VCu8 in I4/mmm
functional: DFT-r2SCAN
mean atomic volume: 12 Å^3/atom

gamma-MgH2 in Pbcn, No. 60
functional: PET-OMat-S (machine-learned potential)
mean atomic volume: 10 Å^3/atom
measured: MgH2 (P42/mnm): volume 10.27 Å³/atom (diffraction)

BaCaSnO4 in Cmc21
functional: DFT-HSE06
mean atomic volume: 15 Å^3/atom

CrRu3 in Imm2, No. 44
functional: mBEEF
mean atomic volume: 13 Å^3/atom